Task: estimate the r2SCAN result for monoclinic GeSi3O8 (#10).
Answer: computed smallest direct gap 4.703 eV

Q: What does GFN1-xTB (tight binding) give for cubic Si4Ge3C (#215) (biaxial ε∥ = +3%, (111) plane)?
A: The density of states within about 0.2 eV of the Fermi level is 0.131 states/eV per atom, the energy relative to the unstrained cell is 20.18 meV/atom and the mean in-plane stress, positive in tension is 5.300 GPa.

Q: What does GFN1-xTB (tight binding) give for rhombohedral GeSi5N8 (#166) (biaxial ε∥ = -1%, (0001) plane)?
A: The volume is 9.1 Å³/atom.

Task: estimate the LDA (VWN) result for 3R-molybdenum diselenide (#160) (biaxial ε∥ = +1.5%, (0001) plane).
Answer: computed band gap 0.65 eV
In the lab, MoSe2 (3-layer polytype, R3m) shows an optical gap of 1.51 eV (nanostructure, 2 layers, photoluminescence).